Task: estimate the r2SCAN meta-GGA result for NaCl-type SrS.
Answer: volume 27.6 Å³ per atom
Measurements on it find a volume of 27.26 Å³/atom (diffraction).

Q: What does DFT (PBEsol) give for the K2FrH3 (11-20) surface (P-3m1, #164) (4.1-Å-thick slab)?
A: The ionization potential is 3.38 eV.

Q: What does DFT (PBEsol) give for arsenic-site beryllium in TaAs (I41md, #109) (substituted fraction x = 1/18)?
A: The substitution energy is 2.84 eV.

Q: What does r2SCAN meta-GGA give for neutral germanium on the uranium site in scheelite-type UGeO4 (24-site supercell)?
A: The net spin moment of the cell is 4 μB and the largest spin moment on one atom is 1.658 μB.

Q: What does optB86b-vdW give for Al (I4/mmm, #139)?
A: The density of states within about 0.2 eV of the Fermi level is 0.406 states/eV per atom and the mean Fermi velocity is 14.54 10⁵ m/s.

Q: What does DFT (PBEsol) give for a neutral C vacancy (site 1 of 2) in SnGe13C2 (Cm) (48-atom cell, from the pure elements)?
A: The formation energy is -2.60 eV.

Task: estimate the HSE06 hybrid DFT result for a neutral vacancy on the gold sublattice (site 3 of 4) in In2AgAu9 (P4/mmm, #123) (24-atom supercell, referenced to the pure elements) (remark: doubtful: it includes the strain energy of another functional's geometry).
Answer: formation energy 0.37 eV

Q: What does r2SCAN meta-GGA give for a neutral silver self-interstitial in AgTiF6 (P-1, #2) (32-site supercell)?
A: The largest shift of a host atom is 0.598 Å.